First-principles data

Q: What does revPBE give for the (110) face of rock-salt InP (slab thickness = 9.7 Å)?
A: The density of states within about 0.2 eV of the Fermi level is 0.603 states/eV per atom.

Q: What does revPBE give for rutile (TiO2)?
A: The volume is 10.9 Å³ per atom.
In experiments on it, the volume is 10.40 Å³/atom (diffraction).

Task: estimate the DFT-PBE result for the (11-20) face of HfTaC2 (R-3m, rhombohedral) (slab thickness = 8.0 Å).
Answer: density of states within about 0.2 eV of the Fermi level 0.283 states/eV per atom

Q: What does MACE-MPA-0 (machine-learned potential) give for In substituting for Ga in zinc-blende GaBi (F-43m) (1 in 16)?
A: The substitution energy is 0.09 eV.